Simulation summary

r2SCAN+U predicts that orthorhombic manganese orthogermanate [Pbam] has a cell volume per atom of 10.3 Å3/atom.
r2SCAN meta-GGA gives hexagonal scandium oxysulfide [P63/mmc] a cell volume per atom of 13.5 Å3/atom. In the lab, it shows a volume of 13.43 Å³/atom (diffraction).
r2SCAN meta-GGA predicts that Fe6AlGe [R-3m] has a cell volume per atom of 12.0 Å3/atom.
r2SCAN meta-GGA predicts that hexagonal Mn5Ge3 [P63/mcm] has a cell volume per atom of 14.0 Å3/atom.
DFT (PBEsol) predicts that rhombohedral ZrNb2C2 [R-3m] has a cell volume per atom of 13.4 Å3/atom.
r2SCAN meta-GGA predicts that cubic perovskite rubidium lead trichloride has a cell volume per atom of 36.1 Å3/atom.
HSE06 hybrid DFT gives γ-Fe2SiO4 [Fd-3m] a cell volume per atom of 10.0 Å3/atom. In the lab, it shows a volume of 9.98 Å³/atom (293 K, diffraction).
r2SCAN meta-GGA gives tetragonal Na2CdSiO4 [I-42m] a cell volume per atom of 13.5 Å3/atom.
r2SCAN+rVV10 gives VTe [P4/nmm] a cell volume per atom of 25.4 Å3/atom. When VTe (P63/mmc) is measured, the volume is 20.61 Å³/atom (diffraction).
r2SCAN+rVV10 gives tetragonal CoGa2 [P4/mmm] a cell volume per atom of 14.5 Å3/atom.
r2SCAN meta-GGA predicts that tetragonal MgTi4Co5 [P4/mmm] has a cell volume per atom of 13.4 Å3/atom.
r2SCAN meta-GGA gives orthorhombic Sr2Ir5B4 [Fmmm] a cell volume per atom of 14.4 Å3/atom.